1. L12 Ag₃Mg: SevenNet-0 (machine-learned potential) volume 18 Å³/atom [experiment: volume = 17.34 Å³/atom (diffraction)]
2. rhombohedral ordered Cd₀.₄Zn₀.₆O [R3m, no. 160]: CHGNet 0.3.0+D3(BJ) (machine-learned potential) volume 14 Å³/atom
3. tetragonal RhIr [P4/mmm, no. 123]: r2SCAN volume 14 Å³/atom
4. hexagonal AlAg [P6̄m2, no. 187], +0.8% [0001] uniaxial strain: SevenNet-0 (machine-learned potential) volume 17 Å³/atom [experiment: unstrained AlAg (R-3m): volume = 17.18 Å³/atom (diffraction)]
5. hexagonal InAg₃Eu₄As₄ [P6̄m2, no. 187]: LDA volume 22 Å³/atom
6. orthorhombic Hf₂LaKO₆ [Amm2, no. 38]: MACE-MPA-0 (machine-learned potential) volume 14 Å³/atom
7. cubic Fe [Fm3̄m, no. 225], non-spin-polarized: PBEsol volume 10 Å³/atom [experiment: Fe (Fm-3m): volume = 11.58 Å³/atom (diffraction)]
8. sudburyite (PdSb) [P63/mmc]: SevenNet-0 (machine-learned potential) volume 21 Å³/atom [experiment: volume = 20.10 Å³/atom (diffraction)]
9. MnP-type FeP, -0.5% isotropic strain within the (001) plane: PET-OMat-S (machine-learned potential) volume 11 Å³/atom [experiment: unstrained FeP (Pnma): volume = 11.80 Å³/atom (diffraction)]
10. orthorhombic Hf₃GeO₈ [Cmmm, no. 65], under an applied pressure of 12 GPa: PBEsol volume 10 Å³/atom
11. rock-salt CsBr: PBEsol volume 46 Å³/atom
12. rhombohedral FeNi [R3̄m, no. 166], +0.5% [0001] uniaxial strain: EAM (force field) volume 11 Å³/atom [experiment: unstrained FeNi (P4/mmm): volume = 11.49 Å³/atom (diffraction)]